Computed values

r2SCAN with HSE06 band edges gives Eu_{Li} in ordered LiTa0.75Nb0.25O3 [R3, no. 146] (site 3a at 0 0 0, in the growth that favours it most) (remark: further charges may be stable) a defect formation energy ΔH_D,q (q = +3, E_F = E_V) of -6.54 eV, a defect formation energy ΔH_D,q (q = +2, E_F = E_V) of -5.79 eV and a defect formation energy ΔH_D,q (q = +1, E_F = E_V) of -2.45 eV.

r2SCAN with HSE06 band edges predicts that Ga on P's site in zinc-blende GaP [F-43m] (in the growth that favours it most) has a defect formation energy ΔH_D,q (q = +2, E_F = E_V) of 1.42 eV, a defect formation energy ΔH_D,q (q = +1, E_F = E_V) of 1.47 eV, a defect formation energy ΔH_D,q (q = 0, E_F = E_V) of 1.94 eV, a defect formation energy ΔH_D,q (q = -1, E_F = E_V) of 2.79 eV and a defect formation energy ΔH_D,q (q = -2, E_F = E_V) of 4.19 eV.

r2SCAN+rVV10 gives zinc telluride (ZnTe) [P-3m1, no. 164] an energy above the convex hull of 106 meV per atom, an atomisation energy per atom of 2.52 eV/atom, a density of 5.67 g cm⁻³ and a ΔE_f with SOC of -0.419 eV/atom. Measurements on ZnTe (F-43m) find a cohesive energy of 2.28 eV per atom (printed per chemical bond, four bonds per atom pair) and a formation enthalpy of -119.2 kJ/mol, or -0.6177 eV/atom (experimental value from handbooks). Measurements on ZnTe (cubic, F-43m) find a density of 5.636 g/cm³ (single crystal, 298 K).

r2SCAN with HSE06 band edges predicts that N on O's site in Al17O21N3 [P1] (site 1a at 0.15 0.9 0.17) (remark: further charges may be stable) has a PL FWHM (300 K, electron capture, initial charge 0) of 0.81 eV.

HSE06 hybrid DFT gives V_{Ca} in Ca2(Se2O5)(SeO3) [P-1, no. 2] (site 2i at 0.26 0.54 0.65) a transition level ε(0/-2) measured from the VBM of 1.75 eV and a transition level ε(0/-2) measured down from the CBM of 3.17 eV.

r2SCAN meta-GGA gives the (0 0 1) facet of calcium pyroniobate (Ca2Nb2O7) [P2_1, no. 4] (outermost layer CaO, subsurface O) a directionally averaged tensile surface stress of -0.1 N/m.

r2SCAN meta-GGA gives GaV2O5 [P-1, no. 2] a calculated minimum direct energy gap of 0.10 eV.

r2SCAN with HSE06 band edges gives F on O's site in PbB4O7 [Pmn21] (site 2a at 0 0.76 0.39, in the growth that favours it most) (remark: further charges may be stable) a defect formation enthalpy with the Fermi energy at midgap of 0.74 eV.

r2SCAN with HSE06 band edges gives V_{Ge} in Y3CuGeSe7 [P6_3, no. 173] (remark: further charges may be stable) a N_unpaired (q = +2) of 0.00, a N_unpaired (q = +1) of 1, a N_unpaired (q = -2) of 0.00 and a N_unpaired (q = -4) of 0.00.

r2SCAN+rVV10 with HSE06 band edges gives Ba_{Rb} in rubidium hexachloroplatinate (Rb2PtCl6) [Fm-3m, no. 225] (in the growth that favours it most) (remark: further charges may be stable) a defect formation enthalpy with the Fermi energy at midgap of -0.18 eV.

r2SCAN+rVV10 with HSE06 band edges gives Al_{i} in zinc-blende indium arsenide [F-43m, no. 216] (in the growth that favours it most) (remark: further charges may be stable) a defect formation enthalpy with the Fermi energy at midgap of 1.65 eV.

HSE06 hybrid DFT predicts that Nb on Zr's site in Sr7Zr(BO3)6 [R-3] has a transition level ε(+1/0) measured from the VBM of 3.15 eV, a transition level ε(+1/0) measured down from the CBM of 2.71 eV, a transition level ε(0/-1) measured from the VBM of 4.26 eV, a transition level ε(0/-1) measured down from the CBM of 1.60 eV, a transition level ε(-1/-2) measured from the VBM of 5.22 eV and a transition level ε(-1/-2) measured down from the CBM of 0.64 eV.

DD-RSH-CAM gives V_{N} in C14H10N6S4Zn [P2_12_12, no. 18] (site 4c at 0.11 0.05 0.4) (remark: further charges may be stable) a transition level ε(+1/0) measured from the VBM of 2.79 eV and a transition level ε(+1/0) measured down from the CBM of 1.46 eV.

r2SCAN meta-GGA gives the (1 0 1) facet of iron trialuminide (FeAl3) [P4_2/mnm, no. 136] (outermost layer a half layer of Al, subsurface Fe, from the bulk band edges) an electron affinity of 4.33 eV.

r2SCAN meta-GGA gives a nearest-neighbor C_{O}–S_{O} pair in beta-gallium oxide [C2/m, no. 12] (remark: C_O–S_O(+4) may not be converged; the host may rearrange around C_O–S_O(+4)) a transition level ε(+4/+2) measured from the VBM of 0.66 eV.

r2SCAN+rVV10 gives C9H11Cu2N15(0 1 1) [P-1, no. 2] (outermost layer N (out of HN), subsurface H, H, HN, H (out of HN) and C2H) an outward relaxation of surface N atoms relative to the slab center of -0.80 Å.